Calculated properties

When TaGe (Fdd2, #43) is calculated with HSE06, the volume is 17.7 Å³/atom.

We ran PBEsol on InCd<sub>2</sub>AgSe<sub>4</sub> (I-42m, #121) and found that its volume is 27.7 Å³/atom.

When NiCu<sub>2</sub>ScB (P4/mmm, #123) is calculated with LDA, the volume is 11.9 Å³/atom.

We ran GFN1-xTB (tight binding) on Zr2S (P63/mmc) and found that its volume is 24.8 Å³/atom.

We ran SCAN+rVV10 on Be4TeO3 (P-43m) and found that its volume is 10.3 Å³/atom.

We ran r2SCAN on TiSrO<sub>3</sub> (R-3, #148) (+1.5% biaxial strain parallel to (10-10)) and found that its volume is 13.5 Å³/atom. As measured, unstrained TiSrO3 (Pm-3m) has a volume of 11.91 Å³/atom (diffraction).

When AgCoHf<sub>4</sub> (P4/mmm, #123) is calculated with SevenNet-l3i5 (machine-learned potential), the volume is 19.1 Å³/atom.

We ran PBEsol on Hg<sub>4</sub>Pb<sub>2</sub>STe<sub>5</sub> (P3m1, #156) and found that its volume is 35.8 Å³/atom.

When B19 PtV (Pmma, #51) (uniaxial [001] strain of +1.5%) is calculated with PBEsol, the volume is 13.9 Å³/atom. In experiments on unstrained PtV (P4/mmm), the volume is 14.08 Å³/atom (diffraction).

We ran SevenNet-l3i5 (machine-learned potential) on Au<sub>2</sub>RbKCs<sub>2</sub>P<sub>2</sub> (Pm, #6) and found that its volume is 34.1 Å³/atom.

When OsCsF<sub>6</sub> (R-3m, #166) is calculated with HSE06, the volume is 19.8 Å³/atom.

When CuBaF<sub>4</sub> (P4/mbm, #127) is calculated with SevenNet-l3i5 (machine-learned potential), the volume is 16.9 Å³/atom. In experiments on CuBaF4 (Cmc21), the volume is 14.46 Å³/atom (diffraction).

We ran PBEsol on TiAuAgCs<sub>2</sub>S<sub>4</sub> (C222, #21) and found that its volume is 26.4 Å³/atom.

We ran r2SCAN on In<sub>4</sub>AsPSb<sub>2</sub> (I-4, #82) (uniaxial [001] strain of +1%) and found that its volume is 31.0 Å³/atom.

When AgAlSiTe2Se2 (C2) is calculated with PBEsol, the volume is 26.8 Å³/atom.

We ran HSE06 on Ni<sub>5</sub>Fe (P-62m, #189) and found that its volume is 11.3 Å³/atom.